Task: estimate the GGA-PBEsol result for the (100) surface of BaBiO2Br (space group I4mm) (4.1 Å film).
Answer: E_vac − E_CBM 2.85 eV

Task: estimate the r²SCAN result for the (100) surface of SiGe (space group Pnma) (16.3 Å film, hydrogen-capped).
Answer: E_vac − E_CBM 3.75 eV

Task: estimate the GGA-PBEsol result for the (11-20) surface of Cd2SeTe (space group P3m1) (6.7 Å film).
Answer: E_vac − E_CBM 3.89 eV

Task: estimate the HSE result for the (100) surface of BaBiO2Cl (space group Cmcm) (8.7 Å film).
Answer: E_vac − E_CBM 2.79 eV

Task: estimate the GGA-PBEsol result for the (010) surface of Cs3Rb3Cl3IBr2 (space group Cmm2) (8.7 Å film).
Answer: E_vac − E_CBM 1.28 eV

Task: estimate the DFT-LDA result for a two-dimensional (2D) nanosheet of cadmium chloride (space group R-3m) (5-layer slab).
Answer: E_vac − E_CBM 4.88 eV

Q: What does PBE+D3 give for the ordered In0.5Al0.5Sb(11-20) surface (space group R3m) (film 6.8 angstroms in thickness)?
A: The E_vac − E_CBM is 4.56 eV.

Q: What does DFT-LDA give for a two-dimensional (2D) nanosheet of monoclinic indium monoselenide (4-layer slab)?
A: The E_vac − E_CBM is 4.34 eV.
When InSe (layered, R3m) is measured, the electron affinity is 4.45 eV (few layers).

Task: estimate the GGA-PBEsol result for a two-dimensional (2D) nanosheet of ordered In0.5Al0.5Se (remark: doubtful).
Answer: E_vac − E_CBM 3.97 eV

Q: What does RPBE give for the Ga2AlP2As(11-20) surface (space group P3m1) (film 7.8 angstroms in thickness)?
A: The E_vac − E_CBM is 3.95 eV.

Task: estimate the GGA-PBE result for the aluminum monoxycarbide(11-20) surface (space group P-6m2) (film 3.5 angstroms in thickness).
Answer: E_vac − E_CBM 2.96 eV

Task: estimate the PBE+D3 result for a two-dimensional (2D) nanosheet of BiSbI6 (space group R3) (number of layers: 1).
Answer: E_vac − E_CBM 3.90 eV

Q: What does HSE give for a two-dimensional (2D) nanosheet of boron nitride (space group P-6m2) (2-layer slab) (remark: doubtful)?
A: The E_vac − E_CBM is 0.97 eV.
As measured, BN (cubic, F-43m) has an electron affinity of -0.3 eV.

Q: What does GGA-PBE give for the (0001) facet of lonsdaleite (carbon) (10.4 Å slab, dangling bonds saturated with H)?
A: The E_vac − E_CBM is 0.83 eV.

Task: estimate the HSE result for the (11-20) surface of CaZn2P2 (space group P-3m1) (6.0 Å film).
Answer: E_vac − E_CBM 3.19 eV

Task: estimate the PBEsol+D3(BJ) result for a two-dimensional (2D) nanosheet of BiSbS3 (space group Cm) (2-layer slab).
Answer: E_vac − E_CBM 5.12 eV

Q: What does HSE06@PBE give for a two-dimensional (2D) nanosheet of BiSbTe3 (space group R3m) (2-layer slab) (remark: doubtful)?
A: The E_vac − E_CBM is 4.22 eV.

Task: estimate the r²SCAN result for the GeSc2SeTe3(0 1 0) surface (space group Imm2) (film 5.7 angstroms in thickness).
Answer: E_vac − E_CBM 4.06 eV

Q: What does SCAN give for the calcium chloride(1 1 1) surface (space group Fm-3m) (film 11.5 angstroms in thickness)?
A: The E_vac − E_CBM is 2.05 eV.

Task: estimate the rSCAN result for a two-dimensional (2D) nanosheet of aluminum chloride (space group C2/m) (number of layers: 1).
Answer: E_vac − E_CBM 2.06 eV

Q: What does r²SCAN+D3(BJ) give for a two-dimensional (2D) nanosheet of ordered InSe0.75S0.25 (space group C2/m) (number of layers: 1) (remark: doubtful)?
A: The E_vac − E_CBM is 4.26 eV.

Task: estimate the GGA-PBE result for a sheet of Sb2Se2Te.
Answer: E_vac − E_CBM 4.78 eV

Task: estimate the GGA-PBEsol result for the ordered PbS0.5Se0.5(1 1 0) surface (space group P4/mmm) (film 6.0 angstroms in thickness).
Answer: E_vac − E_CBM 3.05 eV

Q: What does RPBE give for a (11-20)-oriented film of ordered Ga0.5Al0.5N (ca. 8 Å thick, outermost gallium exchanged for boron)?
A: The E_vac − E_CBM is 2.89 eV.

Task: estimate the SCAN result for the InGa2As3(0 1 0) surface (space group Imm2) (film 6.2 angstroms in thickness).
Answer: E_vac − E_CBM 4.86 eV

Task: estimate the revTPSS result for the (001) surface of rock-salt LiCl (space group Fm-3m) (5.1 Å film).
Answer: E_vac − E_CBM 1.05 eV

Q: What does HSE give for the (11-20) surface of Cd2SSe (space group P3m1) (10.5 Å film)?
A: The E_vac − E_CBM is 3.94 eV.

Task: estimate the GGA-PBE result for the (10-10) surface of AgCl (space group P63mc) (3.6 Å film).
Answer: E_vac − E_CBM 3.67 eV
Experimentally, AgCl (Fm-3m) has an electron affinity of 3 eV.

Task: estimate the DFT-LDA result for the cesium hexafluorosilicate(1 1 0) surface (space group Fm-3m) (film 9.4 angstroms in thickness).
Answer: E_vac − E_CBM 1.64 eV

Q: What does LAK give for a two-dimensional (2D) nanosheet of HfSn2S3Se3 (remark: doubtful)?
A: The E_vac − E_CBM is 5.23 eV.

Task: estimate the PBE+D3 result for the 2H-silicon carbide(10-10) surface (space group P6_3mc) (5.3 Å slab, dangling bonds saturated with H).
Answer: E_vac − E_CBM 1.66 eV

Q: What does GGA-PBE give for a (11-20)-oriented film of MgSnCTe (thickness: approx. 8 Å, indexing: ordered cell, substitution: S for outermost Te)?
A: The E_vac − E_CBM is 4.41 eV.